DFT results

Q: What does PBEsol give for ordered Sn0.5Si0.5O2 (C2221, no. 20)?
A: The static dielectric constant is 5.5.

Q: What does PET-OMAD-S (machine-learned potential) give for C2NTi3 (Immm, no. 71)?
A: The shear modulus (Hill average) is 171.3 GPa, the Young's modulus (Hill average) is 421.0 GPa, the highest zone-centre vibration of the computed cell is 680.8 cm⁻¹, the energy of mixing from TiN and TiC in the Fm-3m structure is -49.73 meV/atom, the Poisson's ratio (Hill average) is 0.229 and the longitudinal speed of sound in a polycrystal is 9.681 km/s.

Q: What does PBE+D4 give for a sheet of Bi2Te3-type In2Te3 (R-3m) (2 layers)?
A: The work function is 5.22 eV.

Task: estimate the r2SCAN result for disilicon dinitride oxide (Cmc21, no. 36).
Answer: bulk modulus 136 GPa

Q: What does SevenNet-l3i5+D3(BJ) (machine-learned potential) give for AlHf2O2RbS4 (Cmmm, no. 65)?
A: The bulk modulus is 92 GPa.

Q: What does LDA give for ordered HfGe0.5Si1.5N4 (Cm, no. 8)?
A: The hole mass (harmonic mean over directions) is 0.947 m_e.

Task: estimate the MACE-MPA-0 (machine-learned potential) result for NbO5Ta (Pmc21, no. 26).
Answer: formation energy -2.81 eV/atom

Task: estimate the PBE result for the (110) surface of InAl3 (Pmmm) (7.2 Å film).
Answer: mean distance to the nearest neighbour 2.896 Å, distance between the film's outermost nuclei 5.446 Å and shortest distance between two atoms 2.808 Å

Q: What does PBEsol give for Ag substituting for Ni (site 2 of 3) in Pt4Ni3 (Cm) (8.33% Ag)?
A: The lattice constant a is 11.51 Å, the lattice constant b is 2.700 Å, the lattice constant c is 6.510 Å, the mean distance from the doped site to its 12 nearest neighbours is 2.703 Å and the change in volume per atom is 1.550 %.

Task: estimate the r2SCAN result for the (110) facet of BaTe4Th (C2/m, no. 12) (thickness t = 17.1 Å).
Answer: mean distance to the nearest neighbour 3.118 Å, distance between the film's outermost nuclei 16.01 Å and shortest distance between two atoms 2.780 Å

Q: What does optB88-vdW give for the (11-20) facet of wurtzite magnesium selenide (P63mc, no. 186) (thickness t = 10.5 Å)?
A: The ionization potential is 6.47 eV.

Q: What does PBEsol give for a neutral N_C center in CN3Ti4 (P4/mmm, no. 123) (32-site supercell)?
A: The density of states within about 0.4 eV of the Fermi level is 0.373 states/eV per atom.

Experimentally, undoped La2O3 (P-3m1) has a band gap of 6.0 eV.
Q: What does PBEsol give for a neutral v_La center in hexagonal lanthanum oxide (P-3m1, no. 164) ((0001)-oriented, in-plane biaxial strain of +1.5%, supercell size 30 atoms)?
A: The theoretical widest gap near the Fermi level is 3.861 eV and the theoretical gap between filled and empty levels is 0.000 eV.

Task: estimate the r2SCAN result for a neutral H_i center in B2NbTi (Amm2, no. 38) (28-site supercell) (remark: doubtful: the average over energy may be far from the value at the Fermi level itself, and can even change the other way).
Answer: density of states within about 0.4 eV of the Fermi level 0.342 states/eV per atom

Q: What does PBE give for the (10-10) surface of Sr2MgH6 (P-3m1) (9.4 Å film) (remark: doubtful: it includes the strain energy of another functional's geometry)?
A: The surface energy is 0.65 J/m2.

Q: What does PET-OMAD-S (machine-learned potential) give for GaAl2P3 (Imm2)?
A: The volume is 20.4 Å³/atom.

Q: What does MACE-MPA-0 (machine-learned potential) give for NbO6Sr2Ti (P4/mmm, no. 123)?
A: The volume is 13.0 Å³/atom.

Q: What does vdW-DF-cx give for a free-standing 2D crystal of AlBr2N2Nb (Pm, no. 6) (1L nanosheet)?
A: The cleavage energy is 0.39 J/m2.

In the lab, NOTa (C2/m) shows a smallest direct gap of 2.59 eV (powder, optical).
Q: What does PBE0@PBE give for NOTa (C2/m, no. 12)?
A: The theoretical smallest direct gap is 4.385 eV.

Q: What does PBE give for ordered Hf0.125Zr0.125Ti0.75O2 (P1, no. 1)?
A: The electron effective mass is 0.75 m_e.

Q: What does PBEsol give for a neutral v_Te center (next to 4 Te and 2 Y) in a sheet of LaTe6Y (32-site supercell)?
A: The height between the outermost atoms is 9.283 Å, the mean outward shift of the defect site's first shell of neighbours is 0.015 Å and the largest shift of a host atom is 0.110 Å.

Q: What does PBE give for the (100) facet of Au3Na2 (Immm, no. 71) (thickness t = 7.1 Å)?
A: The surface energy is 0.60 J/m2.

As measured, InNbO4 (P2/c) has a volume of 11.96 Å³/atom (diffraction).
Q: What does PBEsol give for wolframite indium niobate?
A: The volume is 12.1 Å³/atom.

Task: estimate the PBEsol result for ordered Sn0.25Ge0.25Si0.5O2 (P3, no. 143).
Answer: formation energy -2.18 eV/atom